We ran rVV10 on InSiS₃ (P-31m) and found that its mean atomic volume is 22.4 Å³ per atom.

When ordered Cu₂CdSi₀.₅Ge₀.₅S₄ (Pm) is calculated with PBEsol, the mean atomic volume is 19.0 Å³ per atom.

When NaAgPtH6 (P312) is calculated with r²SCAN, the mean atomic volume is 11.4 Å³ per atom.

When YAgSSe (R-3m) is calculated with rMS-RPBEl, the mean atomic volume is 23.7 Å³ per atom.

When TlAt (thallium astatide) (Fm-3m) is calculated with r²SCAN+rVV10, the mean atomic volume is 44.2 Å³ per atom.

When SrPtGaSn₂ (Fmm2) is calculated with AM05, the mean atomic volume is 23.7 Å³ per atom.

When MgInGa₄O₈ (F-43m) is calculated with PBEsol, the mean atomic volume is 11.2 Å³ per atom.

When Ti₂Ni₂Pd (C2/m) is calculated with PBEsol, the mean atomic volume is 13.2 Å³ per atom.

We ran r²SCAN50 on ordered In₀.₇₅Al₀.₂₅P₀.₇₅Sb₀.₂₅ (Pmm2) (+1% (100) biaxial strain) and found that its mean atomic volume is 26.0 Å³ per atom.

We ran HSE06 on V5Co (P2/m) and found that its mean atomic volume is 12.4 Å³ per atom.

When GaAlPBi (Pmm2) is calculated with r²SCAN, the mean atomic volume is 25.6 Å³ per atom.

When Cr₃N₂ (R-3m) is calculated with MS0, the mean atomic volume is 8.7 Å³ per atom.

We ran r²SCAN on Zr₈AgAuIn₂ (C2/m) (+2% (001) biaxial strain) and found that its mean atomic volume is 22.0 Å³ per atom.

We ran PET-OMAD-S (machine-learned potential) on InSn₇ (I-42m) and found that its mean atomic volume is 26.7 Å³ per atom.

We ran PBEsol on wurtzite cadmium oxide and found that its mean atomic volume is 16.2 Å³ per atom. When CdO (Fm-3m) is measured, the volume is 12.95 Å³/atom (diffraction).

We ran MACE-MPA-0 (machine-learned potential) on SrZrTeO6 (P312) and found that its mean atomic volume is 15.6 Å³ per atom.

When NbCr₂C₂N (Amm2) is calculated with optPBE-vdW, the mean atomic volume is 9.4 Å³ per atom.

We ran PET-OMat-S (machine-learned potential) on Al5PBi2Sb2 (R3m) (+0.8% biaxial strain in the (0001) plane) and found that its mean atomic volume is 29.8 Å³ per atom.

When ScInAuAl (Pmmm) is calculated with PBEsol, the mean atomic volume is 18.5 Å³ per atom.

When AuCu2Zn (I-4m2) is calculated with LAK, the mean atomic volume is 14.4 Å³ per atom.

We ran r²SCAN-L on InPtAl₅ (P4/mmm) and found that its mean atomic volume is 18.0 Å³ per atom.

When AtCl₃ (Cmc2₁) is calculated with PET-MAD-S 1.6+D3(BJ) (machine-learned potential), the mean atomic volume is 30.6 Å³ per atom.

We ran r²SCAN on In3Al2P2As3 (R3m) and found that its mean atomic volume is 25.1 Å³ per atom.

We ran PET-OMAD-S (machine-learned potential) on ordered Ga₀.₅Al₀.₅P (R3m) and found that its mean atomic volume is 20.3 Å³ per atom.